DFT results

tetragonal Mn2La2O3Se2 (I4/mmm), uniaxial strain ε = -1% along [100] by r2SCAN → lattice constant c 19.23 Å, density 6.111 g/cm³, mean distance to the nearest neighbour 2.355 Å, shortest distance from Mn to its first shell of neighbours 2.034 Å, longest distance from Mn to its first shell of neighbours 2.061 Å, mean transverse strain 0.369 % [expt.: unstrained Mn2La2O3Se2 (I4/mmm): a = 4.129, c = 18.781 Å (powder, 12 K, combined X-ray/neutron Rietveld refinement)]
monoclinic AgH4BiO4 (P2/m) by PBE+D3(BJ) → density 5.708 g/cm³, mean distance to the nearest neighbour 1.267 Å, lattice constant a 4.586 Å, lattice constant b 3.761 Å, lattice constant c 6.493 Å, β of the conventional cell 91.69 °
R-Nb2O5, biaxially strained by +1% in the (001) plane by SevenNet-0 (machine-learned potential) → volume 14.9 Å³/atom [expt.: unstrained Nb2O5 (C2/m): volume = 14.64 Å³/atom (diffraction)]
tetragonal LaB12Si (P4/mmm) by MACE-MPA-0 (machine-learned potential) → volume 10.3 Å³/atom